Computed values

chalcopyrite CuAlSe2 [No. 122] by GW (G₀W₀@r2SCAN) -> calculated bandgap energy 2.48 eV [lab value: band gap 2.7 eV (chalcopyrite, direct)]
hexagonal Cs6ScS4 [No. 186] by r2SCAN+rVV10 -> calculated bandgap energy 0.67 eV
Ba3V2O8 [R-3m], on the r2SCAN structure by G₀W₀@r2SCAN -> calculated bandgap energy 5.93 eV [lab value: band gap 3.8 eV (powder, diffuse reflectance)]
delafossite LaCuO2 by GW (G₀W₀@r2SCAN) -> calculated bandgap energy 4.20 eV
monoclinic CoP2O7 [No. 4] by hybrid DFT (HSE06) -> calculated bandgap energy 2.43 eV
tetragonal Rh2AsO6 [No. 136] by hybrid DFT (HSE06) -> calculated bandgap energy 0.55 eV
orthorhombic Cu2CdGeTe2Se2 [No. 42] by GW (G₀W₀@HSE06) -> calculated bandgap energy 0.86 eV
tetragonal CeOCl [No. 129] by hybrid DFT (HSE06) -> calculated bandgap energy 3.23 eV [lab value: band gap 3.05 eV (optical)]